Calculated properties

[GGA-PBE] defect chalcopyrite HgGa2S4 (I-4): bulk modulus B_0 = 37 GPa; vs measured: bulk modulus 48.1 GPa (defect chalcopyrite, powder, high-pressure experiment)
[MACE-MPA-0 (machine-learned potential)] Li1 O3 Ta1 (R3), ordered R3 structure with 61% unlike-atom pairs: total energy with respect to the R3c-ordered phase = 134.3 meV atom⁻¹
[DFT-LDA] Cd2ZnS2Se (I-4m2), +0.5% biaxial strain in the (001) plane: V/N = 23.4 Å^3/atom
[PBE+D3(BJ)] Cd1 O2 Sn1 (P4mm): calculated density = 6.543 g cm⁻³, mean nearest-neighbour distance = 2.214 Å, a = 3.951 Å, average nearest-neighbor distance at the 4-coordinate Cd site = 2.239 Å
[GGA-PBE] Hf1 O7 Sn1 Sr3 (I4mm): V/N = 15.0 Å^3/atom
[DFT-LDA] Al1 Bi2 O6 Tl1 (P4/mmm): computed bandgap = 0.00 eV
[GGA-PBE] Hf1 Mo1 N2 (P4/mmm): calculated density = 11.47 g cm⁻³, mean nearest-neighbour distance = 2.216 Å, a = 3.134 Å, lattice constant c = 4.457 Å, average nearest-neighbor distance at the 6-coordinate Mo site = 2.220 Å
[DFT-LDA] BaSrRu2O6 (Fm-3m): electronic density of states near the Fermi level (within about 0.2 eV) = 0.787 states/eV per atom, spin polarization near the Fermi level = 7.35 %, max. atomic spin moment m_s = 0.586 Bohr magnetons
[MACE-MPA-0 (machine-learned potential)] Hf1 N6 Ti2 Zr3 (Amm2), -1.5% equibiaxial strain in (001): V/N = 11.2 Å^3/atom
[GGA-PBE] La1 O8 Si2 Ta1 (I-4m2) (remark: doubtful): hole eff. mass (directional harmonic avg.) = 1.354 m_0
[GGA-PBE] ordered CdSe0.5Te0.5 (R-3m): electronic density of states near the Fermi level (within about 0.2 eV) = 0.324 states/eV per atom, average electron speed at the Fermi level = 4.356 10⁵ m/s
[MACE-MPA-0+D3(BJ) (machine-learned potential)] MgZnIn4O8 (F-43m) (remark: without LO-TO splitting): ω_max(Γ) = 579 cm-1
[GGA-PBEsol] Ge1 Si1 Zr1 (C2/c), -1.2% uniaxial strain parallel to [001]: electronic density of states near the Fermi level (within about 0.2 eV) = 0.319 states/eV per atom, strain energy E_s = 2.233 meV atom⁻¹, uniaxial tensile stress (negative in compression) = -3.518 GPa
[MACE-MPA-0 (machine-learned potential)] Ga5AlN6 (R3): V/N = 11.5 Å^3/atom
[DFT-LDA] B8 AlP, -0.5% equibiaxial strain in (0001) (remark: without LO-TO splitting): ω_max(Γ) = 427 cm-1
[GGA-PBEsol] CdSnSi2O7 (C2), +1.5% biaxial strain in the (001) plane: average electron effective mass = 0.34 m_0
[GGA-PBE] PbHg3Zn2S6 (P3m1): calculated density = 6.072 g cm⁻³, mean nearest-neighbour distance = 2.502 Å, a = 4.108 Å, lattice constant c = 21.18 Å, average nearest-neighbor distance at the 4-coordinate Pb site = 2.838 Å
[PBE+D3(BJ)] RbAgF3 (Pm-3m), started as I4/mcm: electronic density of states near the Fermi level (within about 0.4 eV) = 0.259 states/eV per atom
[GGA-PBE] Co3 Ga1 Nb1 Ta1 (P-6m2): formation enthalpy = -0.27 eV/atom
[PBE+U] Mn1 O6 Pb2 Ru1 (I4/m): V/N = 12.8 Å^3/atom
[rev-vdW-DF2] C1 Ge2 Si1 (R3m): formation enthalpy = 0.51 eV/atom
[GGA-PBEsol] Hg1 Pb1 Te3 Zn1 (Imm2): V/N = 35.6 Å^3/atom
[DFT-LDA] Al1 N1 (P6_3/mmc): V/N = 14.6 Å^3/atom; vs measured: Al1 N1 (P63mc): volume 10.43 Å³/atom (diffraction)
[DFT-LDA] wurtzite BeSe (P63mc): computed smallest direct gap = 4.750 eV; vs measured: BeSe (zincblende, F-43m): smallest direct gap 5.5 eV (direct gap at zone centre)